{"formula": "sodium disulfide", "sg": "P6_3/mmc, hexagonal", "xc": "PBE", "D_calc [g/cm³]": 1.627, "mean nearest-neighbor separation [Å]": 2.776, "lattice constant a [Å]": 4.835, "unit cell dimension c [Å]": 5.552, "min. NN distance for Na [Å]": 2.776, "experimental value": "NaS (α, Na2O2 type, P-62m): density 2.01 g/cm³"}
{"formula": "CaMgGe", "sg": "F-43m, cubic", "case": "-3% biaxial strain in the (111) plane, other dimensions held", "xc": "r2SCAN", "theoretical energy band gap [eV]": 0.87}
{"formula": "Fe2PtNi", "sg": "P2/m, monoclinic", "case": "+3% uniaxial strain along [010]", "xc": "WC", "theoretical energy band gap [eV]": 0.00}
{"formula": "ordered InTe0.5Se0.5", "case": "nanosheet, +2% biaxial strain in its plane", "xc": "SCAN", "ionization potential [eV]": 5.40}
{"formula": "InCoTeSe", "sg": "P3m1, trigonal", "xc": "PET-OMat-S (machine-learned potential)", "remark": "without LO-TO splitting", "ω_max(Γ) [cm^-1]": 222}
{"formula": "ordered TiSi0.5Ge0.5", "sg": "P2_1/m, monoclinic", "case": "+1% biaxial strain in the (001) plane", "xc": "PBE", "N(E) within ~0.4 eV of EF [states/eV per atom]": 0.452}
{"formula": "SiWO5", "sg": "I4mm, tetragonal", "xc": "PBE", "atomic volume [Å³/atom]": 14.9}
{"formula": "rutile SnO2", "sg": "P42/mnm", "case": "+3% biaxial strain in the (001) plane, other dimensions held", "xc": "RPBE", "remark": "doubtful: the gap is so narrow that the bands may be crossed or inverted", "theoretical energy band gap [eV]": 0.13, "experimental value": "unstrained SnO2 (tetragonal, P42/mnm): band gap 3.54 eV (300 K)"}
{"formula": "KAsSiO", "sg": "R3m, rhombohedral", "xc": "r2SCAN", "formation energy [eV per atom]": -0.68}
{"formula": "CaCl2", "sg": "Fm-3m", "xc": "PBE", "atomic volume [Å³/atom]": 25.6, "experimental value": "CaCl2 (Pnnm): volume 28.09 Å³/atom (diffraction)"}
{"formula": "ordered Ga0.4Al0.6As", "sg": "R3m, rhombohedral", "xc": "LDA", "electron effective mass [mₑ]": 0.05}
{"formula": "AgAsNF", "sg": "R3m", "case": "on the lattice of NaAsNF", "xc": "LDA", "theoretical energy band gap [eV]": 0.63}
{"formula": "AuCu2I3", "sg": "P3m1, trigonal", "case": "-1.2% uniaxial strain along [11-20]", "xc": "PBEsol", "atomic volume [Å³/atom]": 28.5}
{"formula": "PtTe2", "sg": "P-3m1", "xc": "PBE+D3(BJ)", "lattice constant a [Å]": 4.050, "unit cell dimension c [Å]": 5.101, "D_calc [g/cm³]": 10.32, "mean nearest-neighbor separation [Å]": 2.704, "smallest first-neighbour distance of tellurium [Å]": 2.704, "longest center-to-vertex distance in the Te coordination polyhedron [Å]": 2.704, "experimental value": "a = 4.018, c = 5.212 Å (CdI2 type), density 10.16 g/cm³ (moncheite)"}
{"formula": "delafossite LuAgO2", "sg": "R-3m", "xc": "PBEsol", "remark": "without LO-TO splitting", "ω_max(Γ) [cm^-1]": 620}
{"formula": "hexagonal BaBr2", "sg": "P-62m", "xc": "PBEsol", "VRH shear modulus G [GPa]": 13.04, "E_VRH [GPa]": 34.46, "elastic modulus C11 [GPa]": 50.36, "elastic modulus C12 [GPa]": 27.84, "elastic modulus C13 [GPa]": 22.85}
{"formula": "YSc2Al2N5", "sg": "R3m, rhombohedral", "case": "+1.5% biaxial strain in the (10-10) plane, other dimensions held", "xc": "MACE-MPA-0+D3(BJ) (machine-learned potential)", "energy difference ΔE with respect to the unstrained lattice [meV per atom]": 7.352, "mean in-plane stress (negative in compression) [GPa]": 7.110}
{"formula": "W3MoS2Se6", "sg": "P3m1, trigonal", "case": "-1.2% uniaxial strain along [11-20]", "xc": "PBE+D3(BJ)", "remark": "doubtful", "electron effective mass [mₑ]": 0.51}
{"formula": "ordered Cd0.5Zn0.5S", "sg": "P-6m2, hexagonal", "xc": "rVV10", "atomic volume [Å³/atom]": 25.5}
{"formula": "Cd3HgZnS5", "sg": "Cm, monoclinic", "xc": "PBEsol", "atomic volume [Å³/atom]": 23.6}
{"formula": "Ag3Cu3Sn2", "sg": "Pm, monoclinic", "xc": "PBEsol", "N(E) within ~0.2 eV of EF [states/eV per atom]": 0.253}
{"formula": "rock-salt HfN", "sg": "Fm-3m", "xc": "LDA", "elastic modulus C44 [GPa]": 130.4, "Poisson's ratio from the Hill-averaged bulk and shear moduli": 0.256, "polycrystalline longitudinal sound velocity [km/s]": 6.200, "vt (polycrystal) [km/s]": 3.550, "Debye temperature ΘD from the average sound velocity [K]": 525.6, "experimental value": "C44 150 GPa (rock salt), Poisson's ratio 0.28 (sound velocity), Debye temperature 291 K (NaCl type, 298 K, diffraction, X-ray Debye-Waller factors)"}
{"formula": "KYHf2S6", "sg": "Amm2, orthorhombic", "xc": "SCAN", "remark": "doubtful: it includes the strain energy of another functional's geometry", "formation energy [eV per atom]": -1.75}
{"formula": "ordered Nb0.5Ta0.5Mo", "sg": "Fm-3m, cubic", "case": "-1% biaxial strain in the (001) plane", "xc": "optB86b-vdW", "N(E) within ~0.2 eV of EF [states/eV per atom]": 0.575}